{"compound": "monoclinic Ba2Sb2Te5", "space_group": "P21", "method": "r²SCAN", "V/N [Å³/atom]": 38}
{"compound": "orthorhombic Ga5ScAs", "space_group": "Cmcm", "method": "r²SCAN", "V/N [Å³/atom]": 20}
{"compound": "wurtzite manganese(II) selenide", "lab value": "volume 24.70 Å³/atom (diffraction)", "method": "r²SCAN", "V/N [Å³/atom]": 25}
{"compound": "monoclinic WSi2O7", "space_group": "P21", "method": "r2SCAN+rVV10", "V/N [Å³/atom]": 13}
{"compound": "rhombohedral RuCo3Lu4O14", "space_group": "R-3m", "method": "r2SCAN+U", "V/N [Å³/atom]": 11}
{"compound": "tetragonal MgGeBi2", "space_group": "P-4m2", "method": "r2SCAN+rVV10", "V/N [Å³/atom]": 28}
{"compound": "orthorhombic ordered BaTa2Se1.5S2.5", "space_group": "Pmc21", "method": "r2SCAN+rVV10", "V/N [Å³/atom]": 23}
{"compound": "tetragonal Al6Fe3MoSi2", "space_group": "P4/mmm", "system": "ISPIN = 1", "method": "r²SCAN", "V/N [Å³/atom]": 13}
{"compound": "monoclinic NbInS4", "space_group": "P2/c", "system": "ISPIN = 1", "method": "r2SCAN+rVV10", "V/N [Å³/atom]": 22}
{"compound": "hexagonal ScRbCl3", "space_group": "P63/mmc", "method": "HSEsol", "V/N [Å³/atom]": 26}
{"compound": "BaSn2O5", "space_group": "Cmmm", "method": "r²SCAN", "V/N [Å³/atom]": 14}
{"compound": "triclinic Au3RuP3", "space_group": "P1", "method": "r2SCAN+rVV10", "V/N [Å³/atom]": 16}